First-principles data

Er2CdS4 (Fd-3m)
functional: GGA-PBE
formation enthalpy: -1.69 eV per atom

HoFeO3 (Pnma)
functional: HSEsol
electronic contribution to the dielectric constant: 5.04

cubic BaZrO3 (Pm-3m)
functional: HSE06+D3
formation enthalpy: -3.53 eV per atom
lab value: formation enthalpy = -1779.4 kJ/mol

huntite-type YAl₃(BO₃)₄
functional: rev-vdW-DF2, Reuss's bound, as under hydrostatic pressure
compression modulus: 184 GPa

TlGaTe2 (I4/mcm)
functional: GGA-PBE
lattice constant a: 8.647 Å
lattice constant c: 6.929 Å
lab value: a = 8.429 Å

ordered chalcopyrite ZnSnP₂
functional: LAK
remark: without LO-TO splitting
highest phonon wavenumber at q = 0 (without LO–TO splitting): 354 cm^-1

alpha-Gd
functional: GGA-PBEsol
spin magnetic moment μ_S on the gadolinium atom: 7.22 μB
lab value: ordered moment = 6.44 μB (single crystal, for Gd, local 4f moment by spin density integration, below saturation at unstated measurement temperature, excludes conduction electron polarization, polarized neutron diffraction)

BIBO (BiB₃O₆)
functional: HSE06+D3
atomic volume: 11.0 A^3/atom
lab value: volume = 11.13 Å³/atom (diffraction)

Re2P (Pnma)
functional: rVV10
atomic volume: 14.2 A^3/atom
lab value: volume = 13.62 Å³/atom (diffraction)

CsCl-type TiOs
functional: HSE06 hybrid DFT
atomic volume: 14.5 A^3/atom
lab value: volume = 14.61 Å³/atom (diffraction)

monoclinic GaTe
functional: r2SCAN meta-GGA
maximum phonon frequency at Γ with the non-analytical term correction: 283 cm^-1

linnaeite (Co₃S₄)
functional: BEEF-vdW
formation enthalpy: -0.39 eV per atom
lab value: formation enthalpy = -358.99 kJ/mol (298 K)

cubic H1 Li1 (Fm3̄m, cubic)
functional: r2SCAN0
compression modulus: 37 GPa
lab value: bulk modulus = 32.4 GPa

cubic Ta (Im3̄m, cubic)
functional: r2SCAN+D3
longitudinal sound speed: 4.22 km/s
transverse sound speed c_T: 2.03 km/s
Θ_D: 259 K
lab value: longitudinal speed of sound = 4.16 km/s (300 K, Hill average of single-crystal elastic constants), transverse speed of sound = 2.09 km/s (polycrystal), Debye temperature = 245 K (bcc, calorimetric, approximate)

C40 CrSi2 (P6222)
functional: LAK
atomic volume: 11.7 A^3/atom
lab value: volume = 12.02 Å³/atom (diffraction)

hexagonal Ag1 Ge1 Yb1 (P6̄2m, hexagonal)
functional: BEEF-vdW
compression modulus: 59 GPa